First-principles data

HSEsol predicts that Li2GaAlO4 [C2221] has a calculated maximum bandgap in the neighbourhood of the Fermi energy of 5.661 eV and a calculated energy separation between the highest filled and lowest empty states of 5.661 eV. HSE06 gives a neutral vacant O site (Va_{O}) in cubic ordered BaZr0.5Ti0.5O3 [Fm-3m, cubic] (simulation box of 40 atoms) a calculated maximum bandgap in the neighbourhood of the Fermi energy of 2.153 eV, a calculated energy separation between the highest filled and lowest empty states of 0.000 eV, a cell spin magnetic moment of 2 μ_B and a largest atomic spin magnetic moment of 0.167 μ_B. Experimentally, undoped BaZr0.5Ti0.5O3 (alloy, Pm-3m) has a band gap of 3.3 eV (diffuse reflectance). PBE predicts that S replacing Te (S_{Te}) (6-fold site) in a sheet of bismuth telluride (Bi2Te3) (on 1 of 21 sublattice sites) has a calculated maximum bandgap in the neighbourhood of the Fermi energy of 0.902 eV and a calculated energy separation between the highest filled and lowest empty states of 0.902 eV. HSE06 predicts that Cu replacing Mg (Cu_{Mg}) in monoclinic MgCd2Se3 [P21, monoclinic] (on 1 of 4 sublattice sites) has a calculated maximum bandgap in the neighbourhood of the Fermi energy of 1.669 eV and a calculated energy separation between the highest filled and lowest empty states of 0.000 eV. HSE06@PBE gives tetragonal SrAu2O4 [I41/a, tetragonal] a calculated maximum bandgap in the neighbourhood of the Fermi energy of 3.222 eV and a calculated energy separation between the highest filled and lowest empty states of 3.222 eV. PBEsol predicts that a neutral Se vacancy in Pb2SSe [R-3m] (28-atom cell) has a calculated maximum bandgap in the neighbourhood of the Fermi energy of 0.358 eV and a calculated energy separation between the highest filled and lowest empty states of 0.358 eV. When undoped PbS0.5Se0.5 (alloy, Fm-3m) is measured, the band gap is 0.33 eV (300 K). HSE06@PBE predicts that a neutral Se-on-Te antisite (Se_{Te}) in cubic ordered ZnTe0.25Se0.75 [P-43m, cubic] (simulation box of 32 atoms) has a calculated maximum bandgap in the neighbourhood of the Fermi energy of 1.984 eV and a calculated energy separation between the highest filled and lowest empty states of 1.984 eV. r2SCAN gives 4H-silicon carbide a calculated maximum bandgap in the neighbourhood of the Fermi energy of 2.593 eV and a calculated energy separation between the highest filled and lowest empty states of 2.593 eV. When SiC (P63mc) is measured, the band gap is 3.23 eV (4H, indirect). r2SCAN gives tetragonal potassium hexafluoroniobate (KNbF6) [P42/mcm, tetragonal] a calculated maximum bandgap in the neighbourhood of the Fermi energy of 6.018 eV and a calculated energy separation between the highest filled and lowest empty states of 6.018 eV. rSCAN gives tetragonal STO (SrTiO3) [P4/mmm, tetragonal] (with -0.75% equibiaxial strain applied parallel to (001)) a calculated maximum bandgap in the neighbourhood of the Fermi energy of 2.262 eV and a calculated energy separation between the highest filled and lowest empty states of 2.262 eV. As measured, unstrained SrTiO3 (perovskite) has a band gap of 3.2 eV (indirect, approximate). PBE gives Ge2STe [Cm] a calculated maximum bandgap in the neighbourhood of the Fermi energy of 0.423 eV and a calculated energy separation between the highest filled and lowest empty states of 0.423 eV. HSE06@PBE gives a sheet of GeAsSe a calculated maximum bandgap in the neighbourhood of the Fermi energy of 2.698 eV and a calculated energy separation between the highest filled and lowest empty states of 2.698 eV. PBEsol predicts that a neutral vacant Ag site (Va_{Ag}) in cuprite-type silver(I) oxide (simulation box of 24 atoms) has a calculated maximum bandgap in the neighbourhood of the Fermi energy of 0.203 eV and a calculated energy separation between the highest filled and lowest empty states of 0.000 eV. In experiments on undoped Ag2O (Pn-3m), the band gap is 1.46 eV. PBEsol gives a neutral Sb-on-Nb antisite (Sb_{Nb}) in half-Heusler niobium iron antimonide (simulation box of 24 atoms) a calculated maximum bandgap in the neighbourhood of the Fermi energy of 0.537 eV and a calculated energy separation between the highest filled and lowest empty states of 0.537 eV. Measurements on undoped NbFeSb (F-43m) find a band gap of 0.41 eV (room-temperature FTIR reflectance). LDA gives AlGaAs2 [Cm] a calculated maximum bandgap in the neighbourhood of the Fermi energy of 0.854 eV and a calculated energy separation between the highest filled and lowest empty states of 0.854 eV. r2SCANh gives InAlAsSb [R3m] a calculated maximum bandgap in the neighbourhood of the Fermi energy of 0.787 eV and a calculated energy separation between the highest filled and lowest empty states of 0.787 eV. PBE0@PBE gives ilmenite-type magnesium metastannate a calculated maximum bandgap in the neighbourhood of the Fermi energy of 5.134 eV and a calculated energy separation between the highest filled and lowest empty states of 5.134 eV. In experiments on MgSnO3 (phase not stated), the optical gap is 3.38 eV (film, direct allowed, spray-deposited from 1:1 Mg:Sn solution, annealed at 500 C, Tauc plot). r2SCAN+rVV10 gives a neutral vacant N site (Va_{N}) (site 2 of 3) in rhombohedral ordered Sc0.8In0.2N [R-3m, rhombohedral] (simulation box of 30 atoms) a calculated maximum bandgap in the neighbourhood of the Fermi energy of 0.546 eV and a calculated energy separation between the highest filled and lowest empty states of 0.000 eV. PBEsol gives a neutral Zn-on-Mg antisite in Mg2ZnO3 [Immm] (under +1.5% of biaxial strain in the (001) plane ({110} on the underlying cubic axes), 30-atom cell) a calculated maximum bandgap in the neighbourhood of the Fermi energy of 2.411 eV and a calculated energy separation between the highest filled and lowest empty states of 2.411 eV. revPBE gives 6H-zinc sulphide a calculated maximum bandgap in the neighbourhood of the Fermi energy of 2.147 eV and a calculated energy separation between the highest filled and lowest empty states of 2.147 eV. When it is measured, the band gap is 3.84 eV (6H). HSEsol gives a neutral Se-on-Hf antisite (Se_{Hf}) (next to 3 S and 3 Se) in trigonal Hf2ZrS3Se3 [P3m1, trigonal] (simulation box of 36 atoms) a calculated maximum bandgap in the neighbourhood of the Fermi energy of 0.613 eV and a calculated energy separation between the highest filled and lowest empty states of 0.613 eV. HSE06@PBE gives a neutral Si vacancy in alpha-cristobalite SiO2 [P41212] (24-atom cell) a calculated maximum bandgap in the neighbourhood of the Fermi energy of 3.813 eV, a calculated energy separation between the highest filled and lowest empty states of 1.766 eV, a cell spin magnetic moment of 4 μ_B and a largest atomic spin magnetic moment of 0.561 μ_B. Experiment gives undoped SiO2 (amorphous, fused silica) a band gap of 9.0 eV (298 K). HSE06 predicts that a neutral Te vacancy (3-fold site) in a sheet of Sb2Te3 (35-atom cell) (remark: doubtful) has a calculated maximum bandgap in the neighbourhood of the Fermi energy of 0.489 eV. r2SCAN+rVV10 gives a neutral Se-on-Te antisite (Se_{Te}) in trigonal ordered WSSe0.5Te0.5 [P3m1, trigonal] (simulation box of 24 atoms) a calculated maximum bandgap in the neighbourhood of the Fermi energy of 0.702 eV and a calculated energy separation between the highest filled and lowest empty states of 0.702 eV.